Computed values

[r²SCAN+D3(BJ)] SiBr4 [I-42m]: lowest q = 0 optical phonon frequency ν_opt (minus sign if imaginary) = 38.61 1/cm
[r2SCAN] ScNbO4 [Cmc21], +2.4% biaxial strain in the (001) plane: lowest q = 0 optical phonon frequency ν_opt (minus sign if imaginary) = -31.34 1/cm
[r2SCAN] titanium vanadium nitride TiVN [P4/nmm] (remark: without LO-TO splitting): highest optical phonon frequency at Γ = 633 1/cm
[HSE06] Zr-Co-Ni-Zn compound ZrCoNiZn [F-43m]: density of electronic states g(E) within roughly 0.2 eV on either side of the Fermi level = 0.658 states/eV per atom, Fermi-surface average of v_F = 4.017 10⁵ m/s, C11 = 77.16 GPa, C12 = 205.5 GPa, C44 = 85.01 GPa
[PBEsol] tungsten vanadium carbide WVC2 [Pmm2]: transverse sound velocity v_t of the polycrystalline aggregate = 4.296 km/s, Debye temperature (elastic) = 666.4 K
[SevenNet-l3i5 (machine-learned potential)] orthorhombic platinum monosilicide [Pnma], +1.5% (100) biaxial strain (remark: without LO-TO splitting): highest optical phonon frequency at Γ = 362 1/cm
[r2SCAN] 3R-copper(I) gallium oxide, -0.8% [0001] uniaxial strain: lattice parameter along the a axis = 2.973 Å, c-axis length = 17.01 Å, ρ = 6.321 g/cm³, mean nearest-neighbor separation = 1.875 Å, minimum distance from Cu to its nearest neighbors = 1.839 Å, maximum first-shell Cu–neighbour separation r_max = 1.839 Å [lab value: unstrained CuGaO2 (R-3m): density 6.034 g/cm³ (X-ray); unstrained CuGaO2 (delafossite, R-3m): a = 2.977, c = 17.171 Å]
[optB86b-vdW+U] orthorhombic CuGeO3 [Pmma], +0.5% biaxial strain in the (001) plane (remark: not the ground state): calculated VBM–CBM gap = 2.1 eV [lab value: unstrained CuGeO3 (orthorhombic chain germanate, Pmma): band gap 3.5 eV (optical absorption)]
[PBEsol] potassium sodium zinc sulfide KNaZnS2 [C2/c]: atomic volume = 24 A^3/atom
[PBEsol] MoSi2-type Ti2Pd [I4/mmm]: lowest q = 0 optical phonon frequency ν_opt (minus sign if imaginary) = 157.1 1/cm, phonon-limited in-plane resistivity ρ_ab at room temperature = 13.75 micro-ohm cm, phonon-limited electrical resistivity ρ_c at room temperature = 17.86 micro-ohm cm, EPC constant λ = 0.284, average distance an electron travels between collisions at room temperature = 8.048 nm
[PBEsol] InAl2PAs2 [I-4m2], -2% [110] uniaxial strain: lowest q = 0 optical phonon frequency ν_opt (minus sign if imaginary) = 60.85 1/cm, mean phonon thermal conductivity κ_ph at a temperature of 300 K = 16.28 W/mK, lattice thermal conductivity κ_⊥ (normal to c) at room temperature = 19.05 W/mK, κ_l,avg (300 K, no isotope scattering) = 16.30 W/mK
[r2SCAN] InAl7N5AsP2 [Pm]: atomic volume = 15 A^3/atom
[mTASK] ordered In0.125Ga0.875Se0.75S0.25 [P3m1]: calculated VBM–CBM gap = 2.3 eV
[PET-OMAD-S (machine-learned potential)] ilmenite-type magnesium metastannate: polycrystalline shear modulus in the Voigt-Reuss-Hill approximation = 76.28 GPa, VRH Young's modulus = 195.4 GPa, C11 = 282.7 GPa, C12 = 122.1 GPa, C13 = 83.12 GPa, C33 = 215.4 GPa
[PET-MAD-S 1.6 (machine-learned potential)] thallium cadmium rhodium iodide TlCdRhI6 [P312]: formation energy from the elements = -0.7 eV/atom
[HSE06] YZnSn2 [P4/nmm], +0.5% biaxial strain in the (001) plane: calculated VBM–CBM gap = 0.0 eV